monoclinic As2Se3 [P21/c], -1% uniaxial strain along [001] / MACE-MPA-0+D3(BJ) (machine-learned potential) (remark: doubtful: it relaxed to a cell whose proportions differ from the given one's by over 8%) / mean atomic volume: 26 Å³/atom; vs measured: unstrained As2Se3 (P21/c): volume = 25.93 Å³/atom (diffraction)
Mn<sub>2</sub>CoGe [F-43m], under +4.5% shear between [110] and [001] / r2SCAN meta-GGA (remark: doubtful: the run may have ended in a false, metastable or unconverged electronic or spin state) / lowest Γ-point phonon frequency excluding acoustic modes (imaginary reported as negative): 131.3 cm⁻¹
Ca2MgTe3 [P-3m1] / M08-HX / calculated direct band gap: 5.579 eV
Y<sub>2</sub>Ru<sub>3</sub>Ni [R-3m] / LAK (remark: doubtful: it includes the strain energy of another functional's geometry) / formation enthalpy: -0.3 eV atom⁻¹